Task: estimate the DFT-r2SCAN result for Si-site B (site 2 of 2) in HfZrSi2O8 (space group I-4m2) (1 in 8).
Answer: substitution energy E_sub 4.26 eV

Task: estimate the PBEsol+D3(BJ) result for BiSb3S3Te3 (space group Cm).
Answer: calculated direct band gap 0.412 eV

Q: What does DFT-r2SCAN give for As substituting for Se in KNaSe (space group F-43m) (1 in 8) (remark: doubtful)?
A: The largest on-site spin moment is 0.560 Bohr magnetons.

Q: What does AM05 give for Cs5Sr2Sb3 (space group I4/mmm)?
A: The atomic volume is 48.0 Å³ per atom.

Q: What does PET-OMat-S (machine-learned potential) give for Zr-site Ta (site 2 of 2) in Zr2GeSiO8 (space group I-4) (1 in 4)?
A: The substitution energy E_sub is 3.05 eV.

Task: estimate the DFT-PBE result for the (11-20) face of Zn5SeTe4 (space group R3m) (8.5 Å film) (remark: doubtful: it includes the strain energy of another functional's geometry).
Answer: specific surface energy 0.26 J m-2

Task: estimate the GLLB-SC result for the (11-20) face of MgZnSe2 (space group P3m1) (8.2 Å film).
Answer: calculated direct band gap 4.317 eV

Q: What does DFT-HSE06 give for the (11-20) face of Al2PAs (space group R3m) (3.9 Å film)?
A: The EA is 3.50 eV.

Task: estimate the DFT-PBE result for the (1 0 0) face of LaCu2Sn2 (space group P4/nmm) (9.0 Å film).
Answer: work function 4.01 eV

Task: estimate the DFT-PBE result for Hf6SnSiO16 (space group C2/m).
Answer: E_form -3.12 eV atom⁻¹

Task: estimate the DFT (LDA) result for BaSr2CdGe4Si (space group Cm).
Answer: calculated bandgap energy 0.00 eV

Task: estimate the DFT-PBEsol result for AlInGaPSb2 (space group C2221).
Answer: isotropic shear modulus μ (Hill approximation) 30.45 GPa, Young's modulus (Voigt–Reuss–Hill average) 77.53 GPa, Γ-point frequency of the computational cell's topmost phonon branch 376.9 1/cm, E_mix (ref. In2GaPSb2 and Al2GaPSb2, both I-4m2) -3.020 meV/atom, ν (Hill average) 0.273 and theoretical Vickers hardness (Hv, empirical model) 4.598 GPa

Task: estimate the DFT-PBEsol result for Sc3AlInN5 (space group Imm2).
Answer: E_form -1.41 eV atom⁻¹

Task: estimate the DFT-PBEsol result for the (1 0 0) face of MgTa2O6 (space group P42/mnm) (4.7 Å film).
Answer: mean nearest-neighbour distance 1.874 Å, film thickness t from the outermost nuclear positions 4.388 Å and minimum distance between any two atoms 1.804 Å

Task: estimate the PBE+D3(BJ) result for the (0 0 1) face of SrMgO2 (space group Pnma) (10.8 Å film) (remark: doubtful: it includes the strain energy of another functional's geometry).
Answer: specific surface energy 1.45 J m-2

Task: estimate the DFT-r2SCAN result for elpasolite (K2NaAlF6).
Answer: a-axis lattice constant 8.068 Å
Experiment gives it a = 8.118 Å (295 K, powder X-ray diffraction).

Task: estimate the DFT-PBEsol result for a neutral Sc-on-In antisite defect in ScInN2 (space group C2/m) (32-atom cell, from the pure elements).
Answer: formation energy E_f -4.54 eV

Task: estimate the PBE0@PBE result for HfSnS4 (space group Imma).
Answer: calculated bandgap energy 1.81 eV

Q: What does DFT-PBEsol give for Te-site Bi in wurtzite ZnTe (1 in 18)?
A: The a-axis lattice constant is 4.277 Å, the lattice constant c is 7.069 Å, the doped-site bond distance d_avg, averaged over the 4 nearest neighbours is 2.640 Å and the ΔV_atom/V_atom is 0.307 %.

Task: estimate the DFT-PBEsol result for a neutral native As interstitial in In6GaP2As5 (space group Cm) (42-atom cell).
Answer: maximum host-atom displacement 0.900 Å

Task: estimate the PBE+D3(BJ) result for a neutral Pt-on-Se antisite defect (site 3 of 3) in SnPtSSe3 (space group P3m1) (24-atom cell).
Answer: density of states within about 0.4 eV of the Fermi energy 0.167 states/eV per atom

Q: What does PET-MAD-S 1.6 (machine-learned potential) give for a neutral native W interstitial in zeta-Fe2N-type W2C (24-atom cell, W-rich)?
A: The formation energy E_f is 7.81 eV.

Task: estimate the DFT-PBE result for P substituting for S (site 2 of 5) in MgCd2Zn2S5 (space group R3m) (1 in 20) (remark: doubtful: the moment doesn't fit the electron count, so bands are partly filled on this k-mesh).
Answer: calculated width of the largest electronic gap close to EF 1.189 eV and calculated E_LUMO − E_HOMO 0.000 eV

Task: estimate the PET-MAD-S 1.6 (machine-learned potential) result for the (11-20) face of Ag3In (space group P-6m2) (4.6 Å film).
Answer: specific surface energy 0.82 J m-2